Computed values

crystal, space group, system, functional, remark, result, experimental value
WV2O6, P42/mnm, +0.75% uniaxial strain along [100], DFT-HSE06, -, maximum spin magnetic moment on a single atom 1.629 μ_B, "unstrained WV2O6 (P42/mnm): ordered moment 0.9 μB (for V, neutron powder diffraction)"
ErLa2O4Cl, P4/mmm, -, PBEsol+SOC, not the ground state, maximum spin magnetic moment on a single atom 2.702 μ_B; largest magnitude of the atomic orbital moment μ_L 3.254 μ_B, -
CrKTeO₆, No. 149, 5 GPa, WC, -, maximum spin magnetic moment on a single atom 0.949 μ_B, -
SnCoF₆, No. 148, -, PBEsol+SOC, -, maximum spin magnetic moment on a single atom 2.685 μ_B; largest magnitude of the atomic orbital moment μ_L 0.170 μ_B, -
Cu₃CoSc₄, No. 123, "-3.6% (001) biaxial strain, out-of-plane dimension fixed", DFT-HSE06, doubtful, maximum spin magnetic moment on a single atom 1.410 μ_B, -
TiYF₆, No. 225, "+1% (110) biaxial strain, out-of-plane dimension fixed", DFT-HSE06, -, maximum spin magnetic moment on a single atom 0.907 μ_B, -
Fe₂SrBaO₆, No. 123, collinear up-up-down state, DFT-r2SCAN, -, maximum spin magnetic moment on a single atom 3.384 μ_B, -
Mn₂BaF₆, No. 162, all spins aligned parallel, mBEEF, -, maximum spin magnetic moment on a single atom 4.642 μ_B, -
Ni₂Np, No. 166, uniaxial [0001] strain of +1%, DFT-r2SCAN, doubtful: the result may have an error that comes from the set-up or the analysis, maximum spin magnetic moment on a single atom 3.330 μ_B, -
PdFeCl4, I-4, spins parallel, PBEsol+U, -, maximum spin magnetic moment on a single atom 3.556 μ_B, -
CaMn2O5, Pmmn, -, MS2, -, maximum spin magnetic moment on a single atom 2.523 μ_B, -
alpha-MoNiO₄, No. 12, +1.6% equibiaxial strain in (100), DFT-r2SCAN, -, maximum spin magnetic moment on a single atom 1.665 μ_B; E(ε) − E(0) 4.272 meV atom⁻¹; ⟨σ_∥⟩ (tension positive) 3.471 GPa, "unstrained MoNiO4 (C2/m): ordered moment 1.45 μB (for Ni, 1.5 K, neutron powder diffraction)"
MnTl₂F₆, No. 164, -, PBEsol+SOC, -, maximum spin magnetic moment on a single atom 2.683 μ_B; largest magnitude of the atomic orbital moment μ_L 0.024 μ_B, -
MgV2O5, Cmcm, -1.2% uniaxial strain along [001], vdW-DF-cx, -, maximum spin magnetic moment on a single atom 0.989 μ_B, -
RhCoCuF₆, No. 149, collinear up-up-down state, LDA+U, -, maximum spin magnetic moment on a single atom 2.600 μ_B; relative energy vs. the run started with all spins parallel -0.655 meV per Co atom, -
CrNi3Al2, Cmmm, spins 120° spiral, DFT-PBEsol, -, maximum spin magnetic moment on a single atom 2.436 μ_B, -
Sc4Fe2O, I4/mmm, -, DFT-HSE06, -, maximum spin magnetic moment on a single atom 2.773 μ_B, -
CoCu₂I₄, No. 42, "+2.25% (001) biaxial strain, out-of-plane dimension fixed", DFT-PBEsol, -, maximum spin magnetic moment on a single atom 2.115 μ_B; median optical excitation energy 1.762 eV; E(ε) − E(0) 4.270 meV atom⁻¹; ⟨σ_∥⟩ (tension positive) 1.056 GPa, -
Sn₇Fe₇F₃₄, No. 12, -, DFT (LDA), not the ground state, maximum spin magnetic moment on a single atom 4.077 μ_B, -
VCrO2, R-3m, spins up-up-down, vdW-DF2, -, maximum spin magnetic moment on a single atom 2.826 μ_B; ΔE relative to the FM-initialised state -174.4 meV per Cr atom, -
Ca2RuPtO6, C2/m, -, DFT-r2SCAN, -, maximum spin magnetic moment on a single atom 1.509 μ_B, -
MnGe2O5, P-1, -, vdW-DF2, not the ground state, maximum spin magnetic moment on a single atom 4.582 μ_B, -
CaTiBr5, C2/c, -, DFT-HSE06, -, maximum spin magnetic moment on a single atom 0.912 μ_B, -
PtEu, No. 63, -, PBEsol+SOC, -, maximum spin magnetic moment on a single atom 6.412 μ_B; largest magnitude of the atomic orbital moment μ_L 0.588 μ_B, -
Ti₂Gd₂O₇, No. 12, -, DFT-r2SCAN, -, maximum spin magnetic moment on a single atom 6.747 μ_B, "Ti2Gd2O7 (Fd-3m): ordered moment 6.7 μB (for Gd, give or take 0.1, the largest, on the ordered three quarters of sites, at 0.03 K, by neutron diffraction, on a powder)"
FeI3, C2/m, -, r²SCAN+rVV10, -, maximum spin magnetic moment on a single atom 3.854 μ_B, -
VHfSe₃Te, No. 6, at the lattice parameters of HfTaSe₃Te, HSE03, -, maximum spin magnetic moment on a single atom 1.813 μ_B, -
MnBAsO, No. 26, -, DFT-HSE06, -, maximum spin magnetic moment on a single atom 4.248 μ_B, -
ZnCoSe2, P-4m2, -, vdW-DF2, -, maximum spin magnetic moment on a single atom 2.086 μ_B, -
CuAu-I-type MnPt, -, "+3% (100) biaxial strain, out-of-plane dimension fixed", HSE03, -, maximum spin magnetic moment on a single atom 4.347 μ_B, "unstrained MnPt (P4/mmm): ordered moment 4.3 μB (for Mn, at room temperature)"
AmOBr, -, "atomically thin sheet, +2.25% equibiaxial in-plane strain", DFT-HSE06, -, maximum spin magnetic moment on a single atom 5.377 μ_B, -
In₂MnS₂Se₂, No. 5, all spins aligned parallel, DFT-HSE06, -, maximum spin magnetic moment on a single atom 4.423 μ_B, -